Simulation summary

Q: What does r²SCAN give for Cr2P2O7 (C2/m)?
A: The volume is 12 Å³ per atom.
In the lab, Cr2P2O7 (C2/c) shows a volume of 11.83 Å³/atom (140 K, diffraction).

Task: estimate the r²SCAN+U result for Ca2CrO3 (Immm).
Answer: volume 13 Å³ per atom

Task: estimate the r²SCAN result for SrCaHgIn7 (P4mm).
Answer: volume 28 Å³ per atom

Q: What does r²SCAN give for YNi3Rh2Si3 (Cmcm)?
A: The volume is 14 Å³ per atom.

Task: estimate the r²SCAN result for TiPdAl (P-62m).
Answer: volume 16 Å³ per atom

Task: estimate the PBE result for TbPdSb (P6_3mc).
Answer: volume 23 Å³ per atom

Task: estimate the PBE result for Ag2NdO4 (I4_1/a).
Answer: volume 14 Å³ per atom

Task: estimate the r²SCAN result for Mg2MnH7 (P-42m).
Answer: volume 7 Å³ per atom

Task: estimate the r²SCAN result for YScGe (R3m).
Answer: volume 27 Å³ per atom

Task: estimate the PBE result for GaAlO3 (R-3).
Answer: volume 9 Å³ per atom

Task: estimate the r²SCAN+U result for Ca2NiO2(PO4) (Cmc2_1).
Answer: volume 12 Å³ per atom

Task: estimate the r²SCAN+rVV10 result for InSb2Se3 (P-3m1).
Answer: volume 28 Å³ per atom